First-principles data

Calculations on orthorhombic HfLu4O8 (Cmc2_1) with r²SCAN yield an energy of formation of -3.81 eV per atom. With r²SCAN, we obtain for cubic Al2Y6N (Fm-3m) a volume of 24.6 Å³ per atom. With r2SCAN+rVV10, we obtain for monoclinic Ag2Te17 (C2) a density of 6.36 g/cm³, an energy above competing phases of 11 meV/atom and a cohesive energy of 2.58 eV/atom. In the lab, Ga4CaO7 (C2/c) shows a volume of 13.36 Å³/atom (diffraction). With r2SCANh, we obtain for monoclinic Ga4CaO7 (C2/c) a volume of 13.4 Å³ per atom.